First-principles data

When the (131) surface of orthorhombic ZrSi₂ (zirconium disilicide) (Cmcm) (outer planes as cut: Si2/ZrSi/Si/Zr at depths of 0.0/0.2/2.1/2.2 Å, axes: 3.7 × 14.8 × 3.7 Å) is calculated with rev-vdW-DF2 (remark: not checked against measurements), the work function is 4.3 eV. Measurements on ZrSi2 (Cmcm) find a work function of 3.95 eV. We ran GGA-PBEsol on Cu(111) with Co in a quarter of its top layer (remark: the added element's arrangement is assumed) and found that its work function is 5.0 eV. When the (221) surface of Al3Sc (L12 structure, unreconstructed, vicinal to (111), second lowest-energy edge termination in PBEsol at midway chemical potentials, whose least coordinated atom is Al with 7 neighbours, with 0.33 fewer Sc atoms per period than the crystal and its terraces would have) is calculated with r2SCAN+rVV10 on rescaled PBEsol geometries (remark: not checked against measurements), the work function is 4.2 eV. We ran optB88-vdW//rev-vdW-DF2 on the (101) surface of tetragonal MoSi₂ (moly disilicide) (I4/mmm) (outer planes as cut: Mo/Si/Si/Mo at depths of 0.0/1.0/2.0/3.0 Å, axes: 3.2 × 3.2 × 7.9 Å) (remark: not checked against measurements) and found that its work function is 3.9 eV. Experimentally, MoSi2 (I4/mmm) has a work function of 4.73 eV. We ran RPBE//rev-vdW-DF2 on the (111) surface of orthorhombic Ni₂Si (dinickel silicide) (Pnma) (outer planes as cut: Ni/Ni/Ni/Ni at depths of 0.0/0.2/0.3/0.4 Å, axes: 5.0 × 3.7 × 7.0 Å) (remark: not checked against measurements) and found that its work function is 4.5 eV. Experiment gives Ni2Si (Pnma) a work function of 4.9 eV. When the (100) surface of cubic Ir (iridium) (Fm3̄m) (15.4 Å thick slab, relaxed (1×1) surface, cleaved between atomic layers 1.92 Å apart) is calculated with r²SCAN, the work function is 5.7 eV. In experiments on Ir (fcc, Fm-3m), the work function is 5.67 eV ((100) face, field emission retarding potential). When Ga-doped W(110) with 0.25 ML Ga substituted in the surface layer is calculated with RPBE (remark: the added element's arrangement is assumed), the work function is 4.5 eV. When the (110) surface of orthorhombic HfSi (hafnium monosilicide) (Pnma) (outer planes as cut: Hf/Si/Si/Hf at depths of 0.0/0.4/0.7/1.2 Å, axes: 6.9 × 3.8 × 5.2 Å) is calculated with optB88-vdW//rev-vdW-DF2 (remark: not checked against measurements), the work function is 4.0 eV. We ran RPBE//rev-vdW-DF2 on the monoclinic CuAl(111) surface (C2/m) (outer planes as cut: AlCu/Cu/Al2/Cu2 at depths of 0.0/0.3/1.1/1.4 Å, axes: 12.1 × 4.1 × 6.9 Å) (remark: not checked against measurements) and found that its work function is 4.3 eV. We ran rev-vdW-DF2 on the (111) surface of cubic CoSi₂ (cobalt disilicide) (Fm3̄m) (outer planes as cut: Co/Si/Si/Co at depths of 0.0/0.8/2.3/3.1 Å) (remark: not checked against measurements) and found that its work function is 4.5 eV. When CoSi2 (Fm-3m) is measured, the work function is 4.4 eV. We ran GGA-PBEsol on the (9 1̄ 1) facet of cubic TiN (titanium(III) nitride) (Fm3̄m) (unreconstructed stepped surface with (100) terraces, edge termination ranked second in stability by PBEsol at midpoint chemical potentials, minimum coordination number 3 (on Ti), N-deficient by 0.5 atoms per period vs. bulk and terraces) (remark: not checked against measurements) and found that its work function is 3.2 eV. We ran r²SCAN on the (110) surface of cubic Pt (platinum) (Fm3̄m) (15.3 Å thick slab, relaxed (1×1) surface, cleaved between atomic layers 1.39 Å apart) (remark: a lower, probably false magnetic state was set aside) and found that its work function is 5.3 eV. Experiment gives it a work function of 5.4 eV ((110) face).